According to r²SCAN, a substitutionally disordered alloy of Pd₁₋ₓPtₓ (x = 0.254) (space group Fm3̄m, #225) has a volume of 15.0 Å³ per atom.
According to r2SCAN+U, a random alloy of Sr2Co0.5Ca0.5WO6 (space group P-1) has a volume of 13.2 Å³ per atom.
At the r2SCAN+rVV10 level, a substitutionally disordered alloy of CuₓAg₁₋ₓInTe₂ (x = 0.65) (space group I4̄2d, #122) shows a volume of 31.0 Å³ per atom.
According to r²SCAN, a substitutionally disordered alloy of CuGaₓB₁₋ₓSe₂ (x = 0.375) (space group I4̄2d, #122) has a volume of 18.7 Å³ per atom.
At the r²SCAN level, Bi3PdO7 (space group C2221) shows a volume of 14.0 Å³ per atom.
According to r²SCAN, a substitutionally disordered alloy of BaₓSr₁₋ₓMoO₄ (x = 0.25) (space group I4₁/a, #88) has a volume of 15.2 Å³ per atom.
According to r²SCAN, a substitutionally disordered alloy of Cu₂Cd₀.₅Mn₀.₅SiS₄ (space group Pmn2₁, #31) has a volume of 18.8 Å³ per atom.
In the lab, ZrP2 (Pnma) shows a volume of 16.69 Å³/atom (diffraction). At the r²SCAN level, ZrP2 (space group Pnma) shows a volume of 16.8 Å³ per atom.
At the r2SCAN+U level, a substitutionally disordered alloy of SrMoₓGe₁₋ₓO₃ (x = 0.75) (space group P4/mmm, #123) shows a volume of 12.4 Å³ per atom.
At the r²SCAN level, NiPt₄ intermetallic (space group I4/m, #87) shows a volume of 14.5 Å³ per atom.
According to r2SCAN+rVV10, Mn₃Sb₄(N₂H₄)₂(OH)₂S₈ (space group P1̄, #2) has a volume of 14.8 Å³ per atom.
According to r2SCAN+rVV10, a substitutionally disordered alloy of VₓTi₁₋ₓTe₂ (x = 0.476) (space group P3̄m1, #164) has a volume of 26.6 Å³ per atom.
According to r²SCAN, a substitutionally disordered alloy of NbₓTa₁₋ₓB₂ (x = 0.25) (space group P6/mmm, #191) has a volume of 9.1 Å³ per atom.
According to r²SCAN, a substitutionally disordered alloy of Lu₂Ti₀.₅Sn₁.₅O₇ (space group Fd3̄m, #227) has a volume of 12.2 Å³ per atom.
According to r²SCAN, a substitutionally disordered alloy of LuₓBi₁₋ₓVO₄ (x = 0.35) (space group I4₁/a, #88) has a volume of 12.2 Å³ per atom.
When MnFe2O4 (Fd-3m) is measured, the volume is 10.96 Å³/atom (diffraction). At the r2SCAN+U level, jacobsite (manganese ferrite) shows a volume of 11.1 Å³ per atom.